DFT results

We ran PET-OMat-S (machine-learned potential) on AlB2-type YB2 (P6/mmm) and found that its C44 is 163.5 GPa, its Poisson's ratio (Hill) is 0.130, its isotropic aggregate V_P is 8.271 km/s, its transverse acoustic velocity v_T in polycrystalline form is 5.395 km/s and its Debye temperature (elastic) is 767.2 K.

We ran DFT-PBEsol on a VCr(010) slab (Cmmm) (8.3 Å thin film) and found that its DOS near E_F (about ±0.2 eV) is 0.989 states/eV per atom.

We ran DFT-r2SCAN on HfTa4Nb5 (P4/mmm) and found that its a-axis lattice constant is 3.322 Å, its lattice parameter c is 16.72 Å, its theoretical density is 12.30 g/cm³, its mean NN distance is 2.857 Å and its closest atom–atom distance is 2.818 Å.

We ran N12 on CsFeI₄ (P2₁/c) (remark: not the ground state) and found that its largest single-site spin moment (m_max) is 3.399 Bohr magnetons.

When a (101̄0)-oriented film of Sr₃PdSn₃Bi₂ (~14 Å thick, indexed on the ordered crystal's axes) is calculated with mBEEF (remark: doubtful), the WF is 3.09 eV.

We ran DFT-PBEsol on the O_N defect in Zr₂TiMo₃N₆ (P312) (substituted fraction x = 1/18) and found that its DOS near E_F (about ±0.4 eV) is 0.344 states/eV per atom.

We ran DFT-PBEsol on a CoTi₂Se₄(001) slab (C2/m) (10.7 Å thin film) and found that its mean NN distance is 2.393 Å, its height difference between the highest and lowest nuclei in the film is 10.02 Å and its closest atom–atom distance is 2.336 Å.

When Pb substituting for Ti (11-fold site) in Ti2Sn (P63/mmc) (1 in 24) is calculated with r2SCAN+SOC, the DOS near E_F (about ±0.4 eV) is 0.847 states/eV per atom.

We ran DFT-HSE06 on the Hf_V defect in Cu₃V₂O₈ (P1̄) (substituted fraction x = 1/4) and found that its calculated largest spacing between adjacent energy levels near the Fermi level is 1.856 eV, its calculated energy gap between occupied and unoccupied states is 1.856 eV and its largest single-site spin moment (m_max) is 0.786 Bohr magnetons. In experiments on undoped Cu3V2O8 (P-1), the band gap is 2.18 eV (powder, diffuse reflectance).

When a VAu₈(001) slab (I4/mmm) (8.0 Å thin film) is calculated with SevenNet-0 (machine-learned potential) (remark: not the ground state), the surface energy per unit area is 0.93 J m-2.

We ran DFT-HSE06 on a Pt₂Cu(001) slab (I4/mmm) (5.6 Å thin film) and found that its DOS near E_F (about ±0.2 eV) is 0.946 states/eV per atom.

When Ag₂In₃ (C2/m) is calculated with DFT-r2SCAN, the a-axis lattice constant is 10.51 Å, the unit-cell edge length b is 3.261 Å, the lattice parameter c is 7.190 Å, the theoretical density is 8.603 g/cm³, the mean NN distance is 2.936 Å and the conventional unit-cell parameter β is 118.6 deg.

When the neutral V_Ir defect (next to 1 Fe, 7 Ir and 4 Ru) in RuFeIr₄ (Pmmm) (supercell size: 36 atoms) is calculated with DFT-r2SCAN (remark: doubtful), the M_tot per cell is 17.05 Bohr magnetons.

When the Mo_W defect in TiWP₂ (P3̄m1) (substituted fraction x = 1/9) is calculated with DFT-PBEsol, the energy of substitution is -0.41 eV.

We ran B3PW91 on Fe3Al2Si3 (P-1) and found that its calculated largest spacing between adjacent energy levels near the Fermi level is 1.323 eV and its calculated energy gap between occupied and unoccupied states is 1.323 eV. Experiment gives it a band gap of 0.18 eV (polycrystal, Arrhenius plot of resistivity).

We ran rev-vdW-DF2 on SeO₂ (Pmc2₁) (remark: doubtful: it relaxed to a cell whose proportions differ from the given one's by over 8%) and found that its onset of the high-absorption region (α ≥ 10/μm) is 3.808 eV, its power reflection coefficient at 589 nm is 16.61 %, its index of refraction at 589 nm is 2.376, its extinction coefficient κ (λ = 589 nm) is 0.000, its index of refraction at 193 nm is 1.776 and its extinction coefficient κ (λ = 193 nm) is 1.583. In the lab, SeO2 (P42/mbc) shows a refractive index of 1.76 (at 589 nm).

We ran DFT-r2SCAN on the neutral V_Fe defect in CoFe (P6̄m2) (supercell size: 36 atoms) and found that its DOS near E_F (about ±0.4 eV) is 0.941 states/eV per atom, its spin polarisation of the electronic states near the Fermi level is -71.70 %, its M_tot per cell is 78.95 Bohr magnetons and its largest single-site spin moment (m_max) is 2.849 Bohr magnetons.

We ran DFT (LDA) on YSI (Pmmn) (remark: doubtful) and found that its conduction-band effective mass is 0.69 m₀.

We ran MACE-MPA-0 (machine-learned potential) on FeCo4Pt (P6/mmm) and found that its volume per atom is 12.2 Å³ per atom.

We ran DFT (LDA) on a GaAlAsSb(100) slab (Pmm2) (10.5 Å thin film) and found that its calculated energy gap is 0.40 eV.

We ran r2SCAN+SOC on a Fe(0001) slab (R3̄m) (7.7 Å thin film) (remark: doubtful: it includes the strain energy of another functional's geometry) and found that its surface energy per unit area is 0.93 J m-2. Experimentally, Fe (δ, Im-3m) has a mean surface energy of 2.08 J/m² (at the melting point).

When the neutral V_Al defect (site 5 of 5) in Al₅As₂Sb₃ (R3m) (supercell size: 40 atoms) is calculated with DD-r2SCANH (remark: doubtful: the moment doesn't fit the electron count, so bands are partly filled on this k-mesh), the calculated largest spacing between adjacent energy levels near the Fermi level is 0.497 eV, the calculated energy gap between occupied and unoccupied states is 0.000 eV, the M_tot per cell is 1.496 Bohr magnetons and the largest single-site spin moment (m_max) is 0.338 Bohr magnetons.

We ran DFT-r2SCAN on a Mo₂Sb₃(100) slab (C2/m) (5.9 Å thin film) and found that its DOS near E_F (about ±0.2 eV) is 0.387 states/eV per atom.

When the B_C defect (site 5 of 6) in HfTaNbC₃ (P3m1) (substituted fraction x = 1/24) is calculated with DFT-PBEsol, the DOS near E_F (about ±0.4 eV) is 0.385 states/eV per atom.

We ran r2SCAN+SOC on TaW₅ (C2/m) and found that its DOS near E_F (about ±0.2 eV) is 0.327 states/eV per atom.

When SbH₄I (P4/nmm) is calculated with vdW-DF3-opt2, the volume per atom is 16.9 Å³ per atom.

We ran rev-vdW-DF2 on ScS (P6₃/mmc) and found that its DOS near E_F (about ±0.2 eV) is 0.586 states/eV per atom and its average Fermi velocity is 4.038 10⁵ m/s.

We ran DFT-r2SCAN on BeCd₃Se₄ (P4̄3m) and found that its calculated largest spacing between adjacent energy levels near the Fermi level is 1.632 eV and its calculated energy gap between occupied and unoccupied states is 1.632 eV.

We ran mBEEF on the (11-20) surface of KLiHgF6 (P312) (8.1 Å film) (remark: doubtful: it includes the strain energy of another functional's geometry) and found that its surface energy per unit area is 0.21 J m-2.

When the Ni_Zn defect (8-fold site) in Pd₄Zn₂SnGe (P4/mmm) (substituted fraction x = 1/8) is calculated with SOGGA, the DOS near E_F (about ±0.4 eV) is 0.437 states/eV per atom.

When Sb substituting for S (site 4 of 5) in 15R-ZnS (R3m) (6.67% Sb) is calculated with DFT-PBEsol (remark: doubtful: the moment doesn't fit the electron count, so bands are partly filled on this k-mesh), the M_tot per cell is 0.750 Bohr magnetons and the largest single-site spin moment (m_max) is 0.168 Bohr magnetons.

We ran r2SCAN+D3(BJ)-ATM on a neutral Ti vacancy (next to 10 Pd and 2 Ti) in Ti3Pd5 (Ibam) (32-atom cell) and found that its DOS near E_F (about ±0.4 eV) is 0.726 states/eV per atom.